How well do first-principles methods describe Sr5(PO4)3F (P63/m)?

Lattice thermal conductivity at 300 K
- calculated, r²SCAN: 1.4 W/(m K)
- expt.: 2 W/(m K) (thermal conductivity, undoped)

Volume
- calculated, r²SCAN: 14.23 Å³/atom
- expt.: 14.05 Å³/atom (diffraction)

Density
- calculated, r²SCAN: 4.12 g/cm³
- expt.: 4.09 g/cm³ (hexagonal, directly measured)